DFT results

Crystal, Symmetry, System, measured, Theory, Volume [Å³ per atom]
TaNb2N3, Immm, at 6 GPa, -, MACE-MPA-0 (machine-learned potential), 11.0
VFeNiSi, I-4m2, at 16 GPa, -, DFT (PBE), 10.8
CaNb2O6, P4_2/mnm, -1.2% biaxial strain in the (001) plane, unstrained CaNb2O6 (Pbcn): volume 12.41 Å³/atom (diffraction), PET-OMAD-S (machine-learned potential), 12.3
potarite (PdHg), P4/mmm, +3% biaxial strain in the (001) plane, unstrained PdHg (P4/mmm): volume 16.91 Å³/atom (diffraction), AM05, 17.2